DFT-PBEsol gives HfSiO4 [C2/c] a mean atomic volume of 18.6 Å³/atom. As measured, HfSiO4 (I41/amd) has a volume of 10.73 Å³/atom (diffraction).
PET-MAD-S 1.6 (machine-learned potential) gives Au4Pb2P3Sb [Cm] a K0 of 66 GPa.
PET-OMAD-S (machine-learned potential) gives CuSr₂CBr [No. 123] a mean atomic volume of 22.2 Å³/atom.
DFT-r2SCAN gives IrPt7Si8 [Pm] (-1.5% biaxial strain in the (100) plane) a mean atomic volume of 14.7 Å³/atom.
rigid-ion Morse (force field) predicts that TiSi₂O₆ [No. 5] (ε_biax = -1% in the (100) plane) has a mean atomic volume of 14.1 Å³/atom.
DFT-PBE predicts that CoFe [Cmmm] (remark: doubtful: it includes the strain energy of another functional's geometry) has a formation energy of 0.00 eV per atom.
PBEsol+U gives LuYAl₂O₆ [No. 121] (same cell size and shape as LaYAl₂O₆) a calculated VBM–CBM gap of 3.62 eV.
rVV10 predicts that C (carbon) [No. 166] (uniaxial strain ∥ [112̄0]: +0.5%) has a c of 20.64 angstrom, a density of 2.185 g/cm³, a mean nearest-neighbour distance of 1.426 angstrom, a shortest center-to-vertex distance in the C coordination polyhedron of 1.426 angstrom, a distance from carbon to the furthest atom in its first coordination sphere of 1.431 angstrom and an avg. transverse strain εT of 0.015 %. As measured, unstrained C (pyrolytic carbon) has a density of 2.2 g/cm³ (293 K).